Simulation summary

At the r2SCAN-L level, K4Nb2S11 in No. 29 shows a calculated band gap of 1.52 eV.
At the vdW-DF3-opt2 level, Ba2YCu3O7 in No. 47 shows a bulk modulus of 125 GPa. Experiment gives it a bulk modulus of 114.8 GPa (single crystal, high-pressure X-ray diffraction).